{"formula": "sodium lanthanum titanate", "sg": "P4/mmm, #123", "case": "+0.8% uniaxial strain along [110]", "xc": "r²SCAN", "strain energy per atom [meV per atom]": 0.561, "uniaxial stress σ (positive in tension) [GPa]": 2.131}
{"formula": "Mg2CoO3", "sg": "Immm, #71", "xc": "r²SCAN", "remark": "not the ground state; doubtful: a reported test of magnetic order or of stability may not show what is said of it", "net magnetic moment μ [μ_B/atom]": 0.00}
{"formula": "Pd9NiIn2", "sg": "P4/mmm, #123", "xc": "PBEsol", "mean density of states in a window of roughly ±0.4 eV centred on E_F [states/eV per atom]": 1.089, "DOS spin polarization near E_F [%]": -9.17, "max. atomic spin moment m_s [μB]": 0.299}
{"formula": "W2TiS5Te", "sg": "Cm, #8", "case": "-0.5% biaxial strain in the (001) plane", "xc": "HSE06+D3", "average volume per atom [A^3/atom]": 19.7}
{"formula": "ordered Cd0.4Hg0.4Zn0.2Se", "sg": "I-4m2, #119", "case": "-2% uniaxial strain along [001]", "xc": "PBEsol", "average volume per atom [A^3/atom]": 27.2}
{"formula": "Al5As4Sb", "sg": "I-4", "case": "+1.5% uniaxial strain along [001]", "xc": "PBEsol", "conduction-band effective mass [m₀]": 0.32}
{"formula": "Fe3Cu2", "sg": "R-3m, #166", "xc": "HISS", "remark": "not the ground state", "calculated band-gap energy [eV]": 0.00}
{"formula": "TaAl", "sg": "P4/mmm, #123", "xc": "HLE17", "mean density of states in a window of roughly ±0.2 eV centred on E_F [states/eV per atom]": 0.454, "avg. Fermi velocity v_F [10⁵ m/s]": 5.509}
{"formula": "Si2C3", "sg": "Imma, #74", "xc": "HSE06+D3(BJ)", "mean density of states in a window of roughly ±0.2 eV centred on E_F [states/eV per atom]": 0.164}
{"formula": "In2Si2O7", "sg": "P21/m", "case": "+1.5% uniaxial strain along [100], other dimensions held", "xc": "r²SCAN", "strain energy per atom [meV per atom]": 1.518, "uniaxial stress σ (positive in tension) [GPa]": 3.257}
{"formula": "Co4AgNi", "sg": "P-6m2, #187", "xc": "MS-B86bl", "mean density of states in a window of roughly ±0.2 eV centred on E_F [states/eV per atom]": 0.602, "DOS spin polarization near E_F [%]": -51.24, "max. atomic spin moment m_s [μB]": 1.822}
{"formula": "Fe6BSi2", "sg": "P-62m", "xc": "SOGGA", "net magnetic moment μ [μ_B/atom]": 1.33}
{"formula": "InAlPBi", "sg": "P3m1, #156", "xc": "RPA@r2SCAN", "formation energy per atom [eV per atom]": -0.12}
{"formula": "TaVSi2As2", "sg": "P4mm, #99", "case": "+3.6% biaxial strain in the (110) plane, other dimensions held", "xc": "PBEsol", "mean density of states in a window of roughly ±0.2 eV centred on E_F [states/eV per atom]": 0.280, "strain energy per atom [meV per atom]": 46.40, "average in-plane stress (tensile positive) [GPa]": 12.58}
{"formula": "RhMnNi2Se8", "sg": "C2/m, #12", "case": "at 4 GPa", "xc": "r2SCAN+rVV10", "remark": "not the ground state", "mean density of states in a window of roughly ±0.4 eV centred on E_F [states/eV per atom]": 0.353, "DOS spin polarization near E_F [%]": 4.63, "max. atomic spin moment m_s [μB]": 3.236}
{"formula": "ordered BaSe0.8Te0.2", "sg": "I4/m, #87", "xc": "HSE06", "remark": "doubtful: two programs disagree under PBEsol", "calculated band-gap energy [eV]": 2.68}
{"formula": "FeNi7", "sg": "P-6m2", "xc": "LDA", "average volume per atom [A^3/atom]": 10.1}
{"formula": "CoNi2Ga", "sg": "P4/mmm, #123", "xc": "PBEsol", "remark": "without LO-TO splitting", "highest-frequency Γ mode without LO–TO splitting [1/cm]": 285}
{"formula": "Cs2HfF4Br2", "sg": "C2/m, #12", "xc": "HSE06+BSE", "lowest direct exciton binding energy [eV]": 1.994, "energy of the lowest optically active exciton [eV]": 4.324, "BSE refractive index at 589 nm": 1.757}
{"formula": "Au6InSn2", "sg": "C2/m, #12", "case": "+2.25% shear strain between [100] and [010]", "xc": "HSE06", "calculated band-gap energy [eV]": 0.00}
{"formula": "Al3Si5N9O", "sg": "Pbcm", "xc": "PBEsol", "wavenumber of the lowest-lying optical phonon at the Brillouin zone centre (negative if imaginary) [1/cm]": -274.8, "mean clamped-ion dielectric constant": 4.963, "polarization-averaged long-wavelength refractive index": 2.228}
{"formula": "Rh2MnGa", "sg": "Fm-3m, #225", "xc": "AM05", "average volume per atom [A^3/atom]": 13.2}
{"formula": "In2Ga5Sb7", "sg": "R3m, #160", "xc": "HSE06", "calculated E_g^dir [eV]": 0.280}
{"formula": "B2 plutonium monoselenide", "xc": "BLYP", "average volume per atom [A^3/atom]": 25.3, "measured": "PuSe (Fm-3m): volume 24.05 Å³/atom (diffraction)"}